Computed values

| compound | space group | case | functional | result | lab value |
|---|---|---|---|---|---|
| RbIn<sub>2</sub>GaI<sub>4</sub> | P2/m, monoclinic | - | PET-OMat-S (machine-learned potential) | atomic volume 44.3 Å³/atom | - |
| C<sub>2</sub>H<sub>12</sub>F<sub>6</sub>N<sub>6</sub>Ti | C2/m, monoclinic | (001) biaxial strain, ε = +2.4% | rVV10 | atomic volume 9.8 Å³/atom | - |
| Ti<sub>5</sub>Ga<sub>2</sub>N<sub>3</sub> | R-3m, rhombohedral | under an applied pressure of 4 GPa | r2SCAN | calculated band-gap energy 0.00 eV | - |
| C<sub>18</sub>H<sub>12</sub>N<sub>4</sub> | P-1, triclinic | - | SevenNet-l3i5+D3(BJ) (machine-learned potential) | atomic volume 10.3 Å³/atom | volume = 11.19 Å³/atom (295 K, diffraction) |